DFT results

According to PBEsol, FeLiP (space group P4/nmm) has a volume of 13 Å³ per atom. According to r2SCAN+rVV10, Sc6Se5 (space group C2/m) has a volume of 21 Å³ per atom. At the r2SCAN level, AlMgSi (space group Pnma) shows a volume of 17 Å³ per atom. At the r2SCAN+rVV10 level, Sc3Te (space group Cmcm) shows a volume of 23 Å³ per atom. At the r2SCAN+rVV10 level, Sn4TcLi (space group I4/mcm) shows a volume of 21 Å³ per atom. At the r2SCAN level, Ti8N5 (space group C2/m) shows a volume of 12 Å³ per atom. At the r2SCAN+rVV10 level, Zr3CTe (space group Pnma) shows a volume of 19 Å³ per atom. According to r2SCAN+rVV10, 24R-SiC has a volume of 10 Å³ per atom. In experiments on it, the volume is 10.37 Å³/atom (24-layer polytype, diffraction). At the r2SCAN level, Sn6RhSc2 (space group Cmmm) shows a volume of 23 Å³ per atom. At the r2SCAN level, SnNi2Gd (space group P63/mmc) shows a volume of 18 Å³ per atom. At the PBEsol level, GaHoO3 (space group Pnma) shows a volume of 11 Å³ per atom. At the r2SCAN level, Hf3SiO8 (space group I-42m) shows a volume of 11 Å³ per atom. According to r2SCAN, La3SbN2 (space group Pmmn) has a volume of 25 Å³ per atom. According to r2SCAN, Ag5Al (space group P-62m) has a volume of 17 Å³ per atom. At the r2SCAN+U level, Mn5Mg4Te3O18 (space group P-1) shows a volume of 12 Å³ per atom. At the r2SCAN+rVV10 level, Ca5Ge2N6 (space group C2/c) shows a volume of 15 Å³ per atom. According to HSE06, MgInGaTe4 (space group I-4) has a volume of 34 Å³ per atom. According to r2SCAN, Co3Ca2O8 (space group R-3m) has a volume of 11 Å³ per atom. According to r2SCAN, Nd2Ga2Te (space group R-3m) has a volume of 26 Å³ per atom. According to r2SCAN+rVV10, Au2La4O (space group Cmce) has a volume of 27 Å³ per atom. According to r2SCAN, Be2Zr (space group P6/mmm) has a volume of 14 Å³ per atom. At the HSE06 level, BeBaS2 (space group I-42d) shows a volume of 22 Å³ per atom. According to r2SCAN, perovskite-type Rh3TmB has a volume of 14 Å³ per atom. As measured, it has a volume of 14.24 Å³/atom (diffraction). At the r2SCAN level, BeHg7Sr8S16 (space group P-1) shows a volume of 31 Å³ per atom.